Mo3TaS8 in Pmm2; PBE+D3(BJ); average DOS within approximately ±0.4 eV of the Fermi level: 0.231 states/eV per atom
W2SSe3 in P3m1, vanadium substituting for W (next to 3 S and 3 Se), substituted fraction x = 1/8; PBE+D3(BJ); substitutional energy: -0.29 eV
HfTiCN in R-3m, neutral C vacancy, cell size N_atoms = 32; DFT (r2SCAN); average DOS within approximately ±0.4 eV of the Fermi level: 0.304 states/eV per atom
Al2PtRh in P4/mmm, neutral Pt vacancy, biaxially strained by -2.25% in the (001) plane, supercell of 32 atoms, pure-element chemical potentials; DFT-PBE (remark: doubtful: it includes the strain energy of another functional's geometry); E_f: 0.78 eV
GaInNAs in P3m1; DFT-PBE; average DOS within approximately ±0.2 eV of the Fermi level: 0.105 states/eV per atom
(010) SnZn2O4 surface in Pbam, film thickness 9.7 Å; DFT (r2SCAN); CBM depth below vacuum: 4.31 eV; vs measured: SnZn2O4 (Fd-3m): electron affinity = 4.33 eV
(100) tetragonal ZrO2 surface, film thickness 5.4 Å; DFT-PBE; VBM depth below vacuum: 4.70 eV
GeBi4Te7 in P-3m1, neutral Te vacancy (site 2 of 4), supercell size: 36 atoms, reference: pure elements; rVV10 (remark: doubtful); E_f: 2.01 eV
MoWS3Se in P3m1, neutral S vacancy (site 1 of 3), supercell size: 24 atoms, reference: pure elements; PBE+D3(BJ); E_f: 3.52 eV
rock-salt SnSe in Fm-3m, (110) surface, 10.6 Å film; DFT-PBEsol; average nearest-neighbor distance ⟨dNN⟩: 2.858 Å; film thickness (nucleus to nucleus): 8.149 Å; shortest interatomic distance: 2.826 Å
GeSiO4 in Cmmm, (100) surface, 9.2 Å film; PBE0@PBE; calculated lowest direct bandgap: 5.414 eV
(100) AlNaSi surface in P4/nmm, film thickness 4.1 Å; DFT (r2SCAN); CBM depth below vacuum: 2.69 eV
(001) BiZn surface in Pbca, film thickness 8.5 Å; DFT-PBE; average nearest-neighbor distance ⟨dNN⟩: 2.670 Å; film thickness (nucleus to nucleus): 6.351 Å; shortest interatomic distance: 2.587 Å
LaYO3 in P3m1, (11-20) surface, 7.6 Å film; HSE06@PBE; CBM depth below vacuum: 1.07 eV
ZnCdMg4As4 in P1, neutral Zn-on-As antisite (next to 1 Cd and 6 Mg), supercell size: 30 atoms, reference: pure elements; PET-OMAD-S (machine-learned potential); E_f: 2.38 eV
(010) NiPtFe2 surface in C2/m, film thickness 5.4 Å; DFT-PBE; total magnetic moment per atom: 1.72 Bohr magnetons per atom
VTaO5 in P2_1/m, two-dimensional (2D) nanosheet, 1-layer-thick film; PBE+D3(BJ); CBM depth below vacuum: 6.72 eV
Co9Nb2Ti in Cmmm; DFT-PBEsol; average DOS within approximately ±0.4 eV of the Fermi level: 1.220 states/eV per atom; max. atomic spin moment ms: 0.000 μ_B
(001) bcc Fe surface in Im-3m, film thickness 18.5 Å; DFT-PBEsol; vacuum work function: 3.99 eV; vs measured: work function = 4.67 eV ((001) face)
γ-CuBr in F-43m; PET-MAD-S 1.6 (machine-learned potential); average volume per atom: 22.5 Å3/atom; vs measured: volume = 23.09 Å³/atom (diffraction)
(0001) Te-I surface, film thickness 6.0 Å; hybrid DFT (HSE06); calculated E_gap: 0.87 eV; vs measured: bulk Te (hexagonal, P3121): band gap = 0.33 eV
(11-20) AgCo surface in P-6m2, film thickness 6.6 Å; DFT (LDA); specific surface energy: 1.43 J/m^2
PtNi4Ti4GeSi2 in Pm; DFT-PBEsol (remark: doubtful: the average over energy may be far from the value at the Fermi level itself, and can even change the other way); average DOS within approximately ±0.4 eV of the Fermi level: 0.719 states/eV per atom
Al2Ba3Si2 in Immm; RPBE; average DOS within approximately ±0.4 eV of the Fermi level: 0.498 states/eV per atom
rutile TiO2 in P42/mnm, (001) surface, 11.7 Å film; DFT (r2SCAN); VBM depth below vacuum: 6.41 eV; vs measured: ionisation energy = 7.36 eV (single crystal, (001) face, photoelectron spectroscopy)
(010) GeSnO4 surface in Cmmm, film thickness 10.0 Å; DFT (r2SCAN); VBM depth below vacuum: 7.46 eV
MoWO6 in P4mm, neutral O vacancy (next to 1 Mo), cell size N_atoms = 32; PBEsol+U (remark: doubtful); net magnetic moment of the simulation cell (spin only): 0.443 μ_B; max. atomic spin moment ms: 0.223 μ_B
(100) SrBaSi4 surface in I-4m2, film thickness 6.7 Å; WC; vacuum work function: 2.80 eV
SnSi4Ge11 in Pm; DFT (LDA); alloy formation enthalpy from the Pm parent compounds Sn5Ge11 and Si5Ge11: 11.20 meV/atom
hexagonal LiO; rSCAN; calculated lowest direct bandgap: 2.581 eV; vs measured: optical gap = 3.0 eV (powder, 295 K, UV/Vis diffuse reflectance)
PtPdSi2 in P2_1/m; DFT-PBEsol; average DOS within approximately ±0.4 eV of the Fermi level: 0.247 states/eV per atom
zinc-blende GaP in F-43m; GFN1-xTB (tight binding); average volume per atom: 22.6 Å3/atom; vs measured: volume = 20.24 Å³/atom (diffraction)